Compound & Symmetry & Case & Method & Remark & Result & expt. \\
\hline
trigonal HfMn$_{3}$Ga$_{8}$ & P3m1, #156 & - & PBEsol+DMFT & - & largest lasting moment of a d shell in the paramagnet 3.642 μB; largest instantaneous moment of a d shell 3.764 μB & - \\
hexagonal KRbLa$_{2}$O$_{4}$ & P$\bar{6}$m2, #187 & - & DFT-HSE06 & - & theoretical smallest direct gap 5.171 eV & - \\
tetragonal PdIn$_{5}$ & P4/mmm, #123 & +0.75% [110] uniaxial strain & optB88-vdW & - & density of states within about 0.2 eV of the Fermi level 0.377 states/eV per atom & - \\
monoclinic Ca$_{4}$Cu$_{2}$S$_{5}$O & C2/m, #12 & - & DFT-HSE06 & doubtful & theoretical band gap 0.27 eV & - \\
Sn$_{2}$HfS$_{6}$ & - & atomically thin sheet, fixed Sn$_{2}$PtS$_{6}$ cell & DFT-r2SCAN & - & electron affinity 5.45 eV & - \\
BaSrZr3O8 & Cm & - & DD-r2SCANH & - & theoretical band gap 6.81 eV & - \\
monoclinic benzene (C$_{6}$H$_{6}$) & - & pressure: 0.5 GPa & r2SCAN+D3(BJ) & - & volume 8.7 Å³/atom & C6H6 (P21/c) at ambient pressure: volume = 8.51 Å³/atom (296 K, diffraction) \\
Ca2CoZnO6 & C2/m & - & PET-OMat-S (machine-learned potential) & - & shear modulus (Hill average) 22.08 GPa; Young's modulus (Hill average) 62.72 GPa; Poisson's ratio (Hill average) 0.420; longitudinal speed of sound in a polycrystal 5.987 km/s; transverse speed of sound in a polycrystal 2.224 km/s; elastic Debye temperature 336.2 K & - \\
tetragonal ordered Sn$_{0.625}$Ge$_{0.375}$O & P4mm, #99 & (001) biaxial strain, ε$_{∥}$ = +2.4%, ε$_{⊥}$ = 0 & rev-vdW-DF2 & - & mean distance to the nearest neighbour 2.192 Å; shortest distance from Sn to its first shell of neighbours 2.245 Å; longest distance from Sn to its first shell of neighbours 2.253 Å & - \\
trigonal PbHgSSe & P3m1, #156 & - & MS-B86bl & - & volume 33.2 Å³/atom & - \\
Ba2LaSbO6 & Fm-3m & - & DFT-PBEsol & - & formation energy -2.73 eV/atom & - \\
tetragonal Ag$_{8}$Cd & I4/mmm, #139 & - & PET-MAD-S 1.6 (machine-learned potential) & - & elastic constant C44 41.11 GPa; Poisson's ratio (Hill average) 0.345; longitudinal speed of sound in a polycrystal 3.444 km/s; transverse speed of sound in a polycrystal 1.675 km/s; elastic Debye temperature 214.9 K & - \\
hexagonal ScGa$_{3}$C$_{3}$ & P6$_{3}$/mmc, #194 & - & GW (G0W0@HSE06) & - & theoretical band gap 1.16 eV & - \\
rhombohedral Ca$_{2}$Au$_{3}$P & R$\bar{3}$m, #166 & - & DFT-PBEsol & - & volume 19.7 Å³/atom & - \\
orthorhombic LaY$_{3}$As$_{4}$ & Cmmm, #65 & - & AM05 & - & density of states within about 0.2 eV of the Fermi level 0.114 states/eV per atom & - \\
Ge5STe4 & R-3m & - & MACE-MPA-0 (machine-learned potential) & - & volume 25.6 Å³/atom & - \\
orthorhombic dicobalt germanide & Pnma, #62 & +0.8% [010] uniaxial strain & PET-OMat-S (machine-learned potential) & - & volume 11.6 Å³/atom & - \\
monoclinic Li$_{4}$Si$_{2}$S$_{5}$O & Cm, #8 & - & DFT-PBEsol & without LO-TO splitting & highest zone-center phonon frequency 606 cm-1 & - \\
tetragonal CaAgBi$_{2}$ & P4/nmm, #129 & - & DFT-HSE06 & - & theoretical band gap 0.00 eV & - \\
cubic In$_{4}$SnSe$_{4}$ & Pa$\bar{3}$, #205 & - & DFT-PBEsol & - & formation energy -0.44 eV/atom & - \\
L12 FePd$_{3}$ & - & pressure: 5 GPa & WC & doubtful & mean Fermi velocity 3.037 10⁵ m/s & - \\
monoclinic KYSiSe$_{2}$S$_{2}$ & P2$_{1}$, #4 & - & DFT-HSE06 & - & lattice constant a 6.539 Å; lattice constant b 6.767 Å; lattice constant c 8.991 Å; density 3.347 g/cm³; mean distance to the nearest neighbour 2.423 Å; β of the conventional cell 109.4 ° & - \\
cubic ordered Zr$_{0.75}$Ti$_{0.25}$O$_{2}$ & P$\bar{4}$3m, #215 & +2.4% isotropic strain within the (001) plane & DFT-HSE06 & - & theoretical band gap 5.05 eV & - \\
tetragonal Hf$_{2}$ZrSiSe$_{8}$ & P$\bar{4}$2m, #111 & - & HSE12s & - & theoretical smallest direct gap 0.996 eV; median energy of the optical transitions 4.083 eV & - \\